Task: estimate the DSH result for scheelite-type O4ScV [I4_1/a, #88].
Answer: calculated smallest direct gap 4.957 eV
In experiments on O4ScV (I41/amd), the optical gap is 3.49 eV (77 K, lowest band of the luminescence excitation spectrum).

Task: estimate the MGGAC result for HgNiPt4 [P4/mmm, #123].
Answer: density of states within about 0.2 eV of the Fermi level 0.559 states/eV per atom and largest spin moment on one atom 1.068 μB

Task: estimate the PBEsol+D3(BJ) result for S2Si [I4/mcm, #140] (on the lattice of SiSe2) (remark: doubtful: it relaxed to a cell whose proportions differ from the given one's by over 8%).
Answer: hole mass (harmonic mean over directions) 1.565 m_e

Q: What does rVV10 give for Nb2S8SnV [Pmm2, #25]?
A: The calculated band gap is 0.00 eV.